First-principles data

With an optimally tuned hybrid (PBE-based), we obtain for Cs2 F6 Hf1 (P-3m1) a tuned share of exact exchange at short range of 42.6 % and a spread of the Wannier function that it's tuned on of 1.18 Å².
Calculations on Eu1 S3 Zr1 (Pnma) with DFT (r2SCAN) yield a density of 5.09 g/cm³, an energy above competing phases of -14 meV/atom, a cohesive energy of 5.44 eV/atom and a states at Fermi level of 0.45 per eV per atom.
Calculations on I8 In2 Pd1 (C2/m) with optB86b-vdW (remark: the crystal is unstable) yield an energy to give off solid I of 0.05 eV per I atom.
With DFT (r2SCAN), we obtain for Mg2Zr5O12 (P1) a magnetic moment of 0.00 μB per atom.
With DFT (r2SCAN), we obtain for ordered Cd0.5Zn0.5Te (I-42d) a density of 5.64 g/cm³, an energy above competing phases of 4 meV/atom and a cohesive energy of 2.33 eV/atom.
Calculations on CsHg2AuI6 (P1) with r2SCAN+rVV10 yield a volume of 40.4 Å³ per atom.
With hybrid DFT (HSE06), we obtain for Bi2 Ca2 Ra1 (Pnma) a calculated band gap of 1.22 eV.
With r2SCAN+U, we obtain for Fe1 O7 Ti2 V1 (P-1) a formation energy of -2.74 eV per atom.
Calculations on MgCr2O4 (P2/m) with r2SCAN+U yield a calculated band gap of 2.45 eV. In experiments on MgCr2O4 (Fd-3m), the optical gap is 1.95 eV (nanostructure, diffuse reflectance).
Calculations on Al1 Mn2 Ni1 (P4/mmm) with r2SCAN+rVV10 (remark: the magnetic order is undecided) yield a magnetic moment of 0.59 μB per atom.
With r2SCAN+D4, we obtain for Zn2Se2·5H2O (C2) a formation energy of -0.97 eV per atom.
Calculations on Ce1 In1 Rh1 (P-62m) with DFT (PBE) yield a magnetic moment of 0.00 μB per atom.